With DFT-PBEsol, we obtain for RuCo (C2/m) (+2.25% uniaxial strain along [010]) a density of states N(E) averaged over approximately E_F ± 0.2 eV of 1.301 states/eV per atom, a mean Fermi speed of 3.012 10⁵ m/s, a spin polarization ratio near the Fermi energy of 6.28 % and a highest spin magnetic moment among all atomic sites of 1.002 μB.
With AM05, we obtain for MnBi (P63/mmc) a density of states N(E) averaged over approximately E_F ± 0.2 eV of 0.532 states/eV per atom, a mean Fermi speed of 5.191 10⁵ m/s, a spin polarization ratio near the Fermi energy of -0.09 % and a highest spin magnetic moment among all atomic sites of 3.382 μB. In the lab, it shows an ordered moment of 3.9 μB (for Mn, at 5 K, by neutron diffraction, on a single crystal).
With DFT-PBEsol, we obtain for tantalum (Fm-3m) a density of states N(E) averaged over approximately E_F ± 0.2 eV of 1.206 states/eV per atom, a mean Fermi speed of 5.708 10⁵ m/s and an energy relative to the body-centred cubic (bcc) structure of 260.8 meV atom⁻¹.
Calculations on Ga2Pb (P-3m1) with PBEsol+D3(BJ) yield a density of states N(E) averaged over approximately E_F ± 0.2 eV of 0.378 states/eV per atom and a mean Fermi speed of 13.51 10⁵ m/s.
With LAK, we obtain for Li3WF6 (Fm-3m) a density of states N(E) averaged over approximately E_F ± 0.2 eV of 1.572 states/eV per atom.
With revPBE, we obtain for ZrWHfC3 (P3m1) a density of states N(E) averaged over approximately E_F ± 0.2 eV of 0.250 states/eV per atom.
With DFT-PBEsol, we obtain for InFeNP (Pmm2) ((001) in-plane biaxial strain of +3%) a density of states N(E) averaged over approximately E_F ± 0.2 eV of 0.637 states/eV per atom, a mean Fermi speed of 3.322 10⁵ m/s, a strain energy per atom of 17.53 meV atom⁻¹ and a half-trace of the in-plane stress tensor (compression negative) of 5.850 GPa.
Calculations on CdHgAsCl (P3m1) with PBE+D3 yield a density of states N(E) averaged over approximately E_F ± 0.2 eV of 0.157 states/eV per atom.
With r2SCAN+D3(BJ), we obtain for HfTi4N5 (R-3m) (+1.5% [11-20] uniaxial strain, lateral dimensions fixed) a density of states N(E) averaged over approximately E_F ± 0.2 eV of 0.411 states/eV per atom.
With DFT-PBE, we obtain for CuMg4As3 (P-6m2) a density of states N(E) averaged over approximately E_F ± 0.2 eV of 0.158 states/eV per atom.
With DFT-PBE, we obtain for HfFeH2 (Cmmm) (remark: doubtful) a density of states N(E) averaged over approximately E_F ± 0.2 eV of 0.549 states/eV per atom.
With DFT (LDA), we obtain for Cd3B2Sn3C2 (P-6m2) ((0001) in-plane biaxial strain of +1.6%) (remark: doubtful) a density of states N(E) averaged over approximately E_F ± 0.2 eV of 0.238 states/eV per atom.
Calculations on GaBNSb (Pmm2) (fixed AlBNSb cell) with DFT-PBEsol yield a density of states N(E) averaged over approximately E_F ± 0.2 eV of 0.351 states/eV per atom and a mean Fermi speed of 6.491 10⁵ m/s.
Calculations on MoCo2B4 (Immm) ((010) in-plane biaxial strain of +3%) with DFT-r2SCAN yield a density of states N(E) averaged over approximately E_F ± 0.2 eV of 0.264 states/eV per atom.
Calculations on NbHf2MoC4 (Cmm2) (fixed NbW2MoC4 cell) with DFT-PBE yield a density of states N(E) averaged over approximately E_F ± 0.2 eV of 0.627 states/eV per atom.
With revPBE, we obtain for LuYOsMg (F-43m) (+1.6% uniaxial strain along [110]) a density of states N(E) averaged over approximately E_F ± 0.2 eV of 0.599 states/eV per atom and a mean Fermi speed of 4.549 10⁵ m/s.
With DFT-PBEsol, we obtain for RePt2Ni (P4/mmm) (on the lattice of FePt2Ni) a density of states N(E) averaged over approximately E_F ± 0.2 eV of 1.374 states/eV per atom, a highest spin magnetic moment among all atomic sites of 0.000 μB, an intraband plasma frequency ω_p (isotropic average) of 6.481 eV, an in-plane Drude plasma frequency of 6.391 eV, a c-axis Drude plasma frequency of 6.659 eV and a mean ρ_0 × λ over crystal directions of 4.874 10⁻¹⁶ Ω m².
With DFT-PBEsol, we obtain for CaTaNb2O6 (Amm2) (-3% biaxial strain in the (100) plane) a density of states N(E) averaged over approximately E_F ± 0.2 eV of 0.432 states/eV per atom, a strain energy per atom of 26.45 meV atom⁻¹ and a half-trace of the in-plane stress tensor (compression negative) of -10.41 GPa.
Calculations on ZrTiNb2N4 (C2/m) ([100] axis strained uniaxially by +1%) with DFT-PBEsol yield a density of states N(E) averaged over approximately E_F ± 0.2 eV of 0.355 states/eV per atom.
With DFT-PBE, we obtain for LiAgGa2Si2 (P-3m1) (at 6 GPa) a density of states N(E) averaged over approximately E_F ± 0.2 eV of 0.233 states/eV per atom.
With PW91, we obtain for yttrium antimonide (Fm-3m) (fixed YAs cell) a density of states N(E) averaged over approximately E_F ± 0.2 eV of 0.149 states/eV per atom.
With DFT-r2SCAN, we obtain for AuCuSnBi (P3m1) a density of states N(E) averaged over approximately E_F ± 0.2 eV of 0.426 states/eV per atom and a mean Fermi speed of 8.449 10⁵ m/s.
Calculations on B2 cobalt aluminide (Pm-3m) with DFT-PBEsol yield a density of states N(E) averaged over approximately E_F ± 0.2 eV of 0.406 states/eV per atom, a mean Fermi speed of 2.956 10⁵ m/s and a melting point of 2207 K. Experimentally, it has a melting point of 1630 °C.
Calculations on CuGaOS (P3m1) with DFT-PBEsol yield a density of states N(E) averaged over approximately E_F ± 0.2 eV of 0.292 states/eV per atom and a mean Fermi speed of 3.834 10⁵ m/s.
With DFT (LDA), we obtain for MoSnTe4 (P3m1) a density of states N(E) averaged over approximately E_F ± 0.2 eV of 0.770 states/eV per atom.
With DFT-r2SCAN, we obtain for HfTi3N4 (Cmmm) (applied [100]–[010] shear of +0.75%) a density of states N(E) averaged over approximately E_F ± 0.2 eV of 0.407 states/eV per atom, a strain energy per atom of 0.296 meV atom⁻¹ and a tangential stress of 1.238 GPa.
With DFT-PBE, we obtain for Ni2GeSi (Pmc21) (-1.5% biaxial strain in the (100) plane) a density of states N(E) averaged over approximately E_F ± 0.2 eV of 0.281 states/eV per atom, a strain energy per atom of 2.810 meV atom⁻¹ and a half-trace of the in-plane stress tensor (compression negative) of -2.579 GPa.
With rSCAN, we obtain for CaPd2As2 (I4/mmm) (-1.5% biaxial strain in the (001) plane) a density of states N(E) averaged over approximately E_F ± 0.2 eV of 0.382 states/eV per atom, a strain energy per atom of 3.354 meV atom⁻¹ and a half-trace of the in-plane stress tensor (compression negative) of -1.834 GPa.
With DFT (LDA), we obtain for Nb3NiZn (I4mm) a density of states N(E) averaged over approximately E_F ± 0.2 eV of 0.705 states/eV per atom.
Calculations on ε-FeSi-type nickel monosilicide with DFT-PBE yield a density of states N(E) averaged over approximately E_F ± 0.2 eV of 0.346 states/eV per atom.
With DFT-PBEsol, we obtain for Ta3Mo4 (C2/m) a density of states N(E) averaged over approximately E_F ± 0.2 eV of 0.489 states/eV per atom.
With DFT-PBE, we obtain for Sr2ZrNbO6 (P4/mmm) (fixed Sr2TiNbO6 cell) a density of states N(E) averaged over approximately E_F ± 0.2 eV of 0.199 states/eV per atom.